First-principles data

In experiments on NiSi (Pnma), the bulk modulus is 165 GPa (powder, 300 K, synchrotron X-ray diffraction in a diamond anvil cell). At the DFT-r2SCAN level, MnP-type NiSi (Pnma, orthorhombic) shows a bulk modulus B0 of 181 GPa.

At the HSE06+D3 level, rock-salt NbC (Fm-3m, cubic) (remark: the same as without the splitting, since it is a metal in HSE06+D3) shows a highest phonon frequency as q → 0 including the nonanalytic term of 580 cm-1.

Experimentally, Gd2O3 (Ia-3) has a formation enthalpy of -1819.6 kJ/mol (298.15 K). At the RPBE level, cubic Gd2O3 shows a formation enthalpy of -3.3 eV atom⁻¹.

Experimentally, KTaO3 (Pm-3m) has a band gap of 3.6 eV (powder, diffuse reflectance absorption spectroscopy). According to B3LYP, cubic KTaO3 has a calculated bandgap of 3.9 eV.

According to r²SCAN+rVV10, NiWO4 (P2/c) (remark: in its own antiferromagnetic order) has a net spin moment of 0.0 μB/atom.

Experimentally, NiCl2 (R-3m) has a formation enthalpy of -305.5 kJ/mol (CdCl2 type). At the PBE0 level, CdCl2-type NiCl2 shows a formation enthalpy of -1.3 eV atom⁻¹.

When EuIrGe3 (I4mm) is measured, the bulk modulus is 101.4 GPa (powder, synchrotron XRD in neon). At the PET-OMat, Reuss's bound at 300 K, on a structure that the potential relaxed and DFT didn't level, tetragonal EuIrGe3 (I4mm, tetragonal) shows a bulk modulus B0 of 82 GPa.

When CaTa4O11 (P6322) is measured, the band gap is 4.5 eV (optical transmission). According to BEEF-vdW, calciotantite (CaTa4O11) has a calculated bandgap of 3.6 eV.

When Ba0.6Sr0.4TiO3 (alloy, Pm-3m) is measured, the optical gap is 3.1 eV (ceramic, UV-vis absorption). According to B3LYP, monoclinic Ba3Sr2Ti5O15 (C2/m, monoclinic) has a calculated bandgap of 3.5 eV.

In experiments on NaAsSe2 (Pc), the band gap is 1.75 eV (powder, optical absorption edge). At the revTPSS level, orthorhombic NaAsSe2 (Pbca, orthorhombic) shows a calculated min. direct gap of 1.27 eV.

Experiment gives CsCl (Pm-3m) a zone-centre TO phonon of 101 cm⁻¹ (table mostly at 300 K). At the AM05 level, alpha-CsCl shows a transverse optical phonon frequency at the Γ point of 74.9 cm-1.

As measured, SrTa2O6 (Pnma) has a band gap of 4.4 eV (powder, diffuse-reflection absorption spectroscopy). According to an optimally tuned hybrid with spin-orbit coupling, SrTa2O6 (Pnma) (on the r2SCAN structure) has a calculated bandgap of 5.5 eV.

When HfC (Fm-3m) is measured, the shear modulus is 179 GPa (ceramic, 298 K, self-bonded sintered compact), the Young's modulus is 430 GPa, the Poisson's ratio is 0.17 (rock salt), the C11 is 500 GPa (B1 NaCl, 298 K) and the C12 is 114 GPa (B1 NaCl, 298 K). At the r²SCAN0 level, NaCl-type HfC shows a G_iso of 210 GPa, an E_iso of 494 GPa, an isotropic Poisson ratio ν of 0.175, an elastic stiffness c11 of 541 GPa, an elastic stiffness c12 of 109 GPa and an elastic stiffness c13 of 109 GPa.

According to PBE0, rock-salt YSb (Fm-3m) has a G_iso of 41.5 GPa, an E_iso of 102 GPa, an isotropic Poisson ratio ν of 0.234, an elastic stiffness c11 of 154 GPa, an elastic stiffness c12 of 19.4 GPa and an elastic stiffness c13 of 19.4 GPa.

At the revTPSS level, Er2CdS4 spinel shows a formation enthalpy of -1.7 eV atom⁻¹.

Experimentally, CaSe (Fm-3m) has a zone-centre LO phonon of 220 cm⁻¹. According to DFT (LDA), rock-salt CaSe (Fm-3m, cubic) has a highest phonon frequency as q → 0 including the nonanalytic term of 268 cm-1 and a longitudinal optical phonon frequency at the Γ point of 268 cm-1.

Measurements on MgAl2O4 (Fd-3m) find a highest zone-centre phonon of 768 cm⁻¹ (cubic spinel, single crystal, confocal Raman). According to optB88-vdW, MgAl2O4 spinel (remark: without LO-TO splitting) has an ω_max(Γ) of 746 cm-1.

According to DFT-r2SCAN, LuAu2 (I4/mmm) has an E_coh of 4.61 eV atom⁻¹.

Experiment gives AlAs (F-43m) a shear modulus of 42.4 GPa, a Young's modulus of 116 GPa, a Poisson's ratio of 0.3 (zincblende), a C11 of 119.3 GPa (zinc blende, 300 K) and a C12 of 57 GPa (zincblende, 298 K). According to r²SCAN0, zinc-blende AlAs (F-43m) has a G_iso of 47.5 GPa, an E_iso of 119 GPa, an isotropic Poisson ratio ν of 0.254, an elastic stiffness c11 of 124 GPa, an elastic stiffness c12 of 58.9 GPa and an elastic stiffness c13 of 58.9 GPa.

Experiment gives BaNd2CuO5 (P4/mbm) a = 6.703, c = 5.819 Å (diffraction). At the DFT-PBE level, BaNd2CuO5 (P4/mbm) shows a unit-cell edge length a of 6.764 Å and a c of 5.874 Å.

As measured, SbF3 (Ama2) has a volume of 16.76 Å³/atom (diffraction). According to r²SCAN+rVV10, orthorhombic SbF3 (Ama2, orthorhombic) has an atomic volume of 16 Å³ per atom.

At the AM05 level, inyoite (CaB3O3(OH)5·4H2O) (remark: it relaxed far from the starting structure) shows a unit-cell edge length a of 8.215 Å, a b-axis length of 11.559 Å, a c of 10.970 Å and an interaxial angle β of 113.45 degrees.

At the DFT-PBE level, orthorhombic CuSe3Br (Pmna, orthorhombic) shows a G_iso of 7.69 GPa, an E_iso of 20.1 GPa, an isotropic Poisson ratio ν of 0.303, an elastic stiffness c11 of 65.4 GPa, an elastic stiffness c12 of 9.5 GPa and an elastic stiffness c13 of 15.2 GPa.

Experiment gives Na2O2 (P-62m) a = 6.22, c = 4.47 Å. According to vdW-DF3-opt2, hexagonal Na2O2 (P-62m, hexagonal) has a unit-cell edge length a of 6.192 Å and a c of 4.447 Å.